First-principles data

DFT-HSE06 gives Sn2WMoS8 (P3m1) a calculated smallest direct gap of 1.284 eV.
DFT-HSE06 gives Zn3Hg3SeTe5 (P3m1) (at 1.5 GPa) a calculated smallest direct gap of 0.392 eV.
HSE12+SOC gives 9R-barium metasilicate (+2.4% biaxial strain in the (11-20) plane, other dimensions held) a calculated smallest direct gap of 5.598 eV.
HISS gives ordered Ga0.8Al0.2P (I-4) a calculated smallest direct gap of 3.210 eV, a hole mass (harmonic mean over directions) of 0.259 m_e, a shear modulus (Hill average) of 61.21 GPa, a Young's modulus (Hill average) of 151.6 GPa, an elastic constant C11 of 166.3 GPa and an elastic constant C12 of 55.38 GPa.
M05-2X gives ordered Sc0.5Ga0.5N (R-3m) (at 7.5 GPa) a calculated smallest direct gap of 7.401 eV.
DFT-HSE06 predicts that InLaSe2 (P21/m) has a calculated smallest direct gap of 1.833 eV.
Measurements on As2Se3 (phase not stated) find a smallest direct gap of 2.2 eV (single crystal, optical absorption and photoconduction). HSE12s gives diarsenic triselenide (As2Se3) (P-3m1) a calculated smallest direct gap of 0.896 eV.
HISS+SOC predicts that ordered CdS0.4Se0.6 (R-3m) has a calculated smallest direct gap of 1.160 eV.
As measured, CdTe (F-43m) has a band gap of 1.44 eV (298 K). DD-RSH-CAM predicts that CdTe (Pmmn) has a calculated smallest direct gap of 1.835 eV.
DD-r2SCANH predicts that HgI3 (C2) has a calculated smallest direct gap of 2.998 eV.
When BN (hexagonal (h-BN), P63/mmc) is measured, the smallest direct gap is 6.45 eV (film, doped, 300 K, photocurrent excitation spectroscopy). DFT (LDA) gives r-boron nitride (+1% biaxial strain in the (0001) plane) a calculated smallest direct gap of 4.532 eV.
MGGAC predicts that LuSbO4 (P2/c) (on the lattice of LuBiO4) has a calculated smallest direct gap of 2.680 eV.